When Zn<sub>2</sub>Si<sub>2</sub>SbPAs<sub>2</sub> (C2) is calculated with AM05 (remark: doubtful: it includes the strain energy of another functional's geometry), the energy of formation is -0.13 eV/atom.

We ran SCAN+rVV10 on Ru<sub>3</sub>Al<sub>2</sub>Si (Cmmm) and found that its energy of formation is -0.88 eV/atom.

We ran DFT-LDA on RbAuCl4 (C2/c) (remark: doubtful: it includes the strain energy of another functional's geometry) and found that its energy of formation is -1.10 eV/atom. In the lab, it shows a formation enthalpy of -614 kJ/mol (isoperibol solution calorimetry).

We ran r2SCAN meta-GGA on RaCrS2 (P4/nmm) (spins ferromagnetic) and found that its energy of formation is -1.62 eV/atom.

When Ca<sub>2</sub>V<sub>2</sub>S<sub>3</sub>O<sub>3</sub> (Fmm2) is calculated with r2SCAN meta-GGA (remark: not the ground state; doubtful: it relaxed to a cell whose proportions differ from the given one's by over 8%), the energy of formation is -2.20 eV/atom.

When ZrRu6Si5 (Cmmm) is calculated with mBEEF (remark: doubtful: it includes the strain energy of another functional's geometry), the energy of formation is -0.70 eV/atom.

When In<sub>6</sub>PSb<sub>5</sub> (Pmmm) is calculated with HSE06 hybrid DFT (remark: doubtful: it includes the strain energy of another functional's geometry), the energy of formation is 0.16 eV/atom.

We ran WC on Mn<sub>2</sub>FePtCo<sub>2</sub> (P4mm) (remark: doubtful: it includes the strain energy of another functional's geometry) and found that its energy of formation is -0.02 eV/atom.

When PtSnSe<sub>3</sub> (C2/m) is calculated with r²SCAN+rVV10, the energy of formation is -0.37 eV/atom.

We ran AM05 on Bi<sub>2</sub>SSe<sub>2</sub> (C2/m) and found that its energy of formation is -0.36 eV/atom.

When Au<sub>5</sub>Al<sub>2</sub> (C2/c) is calculated with DFT-LDA (remark: doubtful: it includes the strain energy of another functional's geometry), the energy of formation is -0.30 eV/atom.

When CaY<sub>2</sub>Au<sub>2</sub>AgIn<sub>3</sub> (Imm2) is calculated with PET-MAD-S 1.6 (machine-learned potential), the energy of formation is -0.74 eV/atom.

When MgSiO3 post-perovskite (Cmcm) is calculated with vdW-DF, the energy of formation is -2.74 eV/atom. When MgSiO3 (α1) is measured, the formation enthalpy is -1548.9 kJ/mol (298 K).

When MnPtAu2 (P4/mmm) is calculated with PET-OMat-S (machine-learned potential) (remark: not the ground state), the energy of formation is -0.19 eV/atom.

When Co<sub>5</sub>AlCu (I4mm) is calculated with PET-OMat-S (machine-learned potential), the energy of formation is -0.04 eV/atom.

We ran RPA@r²SCAN on SnS (P2<sub>1</sub>/m) and found that its energy of formation is -0.57 eV/atom. When SnS (Pnma) is measured, the formation enthalpy is -0.5182 eV/atom (298 K).